DFT results

- Cd3Se2S (Cmc21): MACE-MPA-0 (machine-learned potential) volume per atom 28.9 A^3/atom
- GaAl4Sb5 (Imm2): r2SCAN meta-GGA volume per atom 29.4 A^3/atom
- HfV2C3 (Immm): DFT (PBEsol) volume per atom 10.0 A^3/atom
- wurtzite CdSe: DFT (PBEsol) volume per atom 28.2 A^3/atom [lab value: volume 28.05 Å³/atom (diffraction)]
- CsRbPtI6 (F-43m): BLYP volume per atom 44.8 A^3/atom
- Hf4CN3 (Pm-3m): DFT (PBEsol) volume per atom 11.5 A^3/atom
- MgZnSi2O6 (Cm): rigid-ion Morse (force field) (remark: doubtful: it relaxed to a cell whose proportions differ from the given one's by over 8%) volume per atom 10.8 A^3/atom
- Rb2BiSbAl2O7 (P3m1): DFT (PBE) volume per atom 19.3 A^3/atom
- CdIn2Se4 (P-42m): WC volume per atom 28.1 A^3/atom
- NaFeAs (P4/nmm): WC volume per atom 17.2 A^3/atom
- TiNbSi4 (Pmma): DFT (PBEsol) volume per atom 14.3 A^3/atom
- SnGe2S2O4 (P1): r2SCAN meta-GGA volume per atom 17.9 A^3/atom
- L12 Pt3Mn (Pm-3m): DFT (PBE) volume per atom 15.2 A^3/atom [lab value: volume 14.83 Å³/atom (diffraction)]
- PtCu3 (C2/m): DFT (PBEsol) volume per atom 12.4 A^3/atom
- PtF4 (Fdd2): PET-OMat-S+D3(BJ) (machine-learned potential) volume per atom 13.0 A^3/atom [lab value: volume 12.71 Å³/atom (293 K, diffraction)]
- KO3Cl phase II (R3m): DFT (PBEsol) volume per atom 16.5 A^3/atom [lab value: KO3Cl (P21/m): volume 17.05 Å³/atom (diffraction)]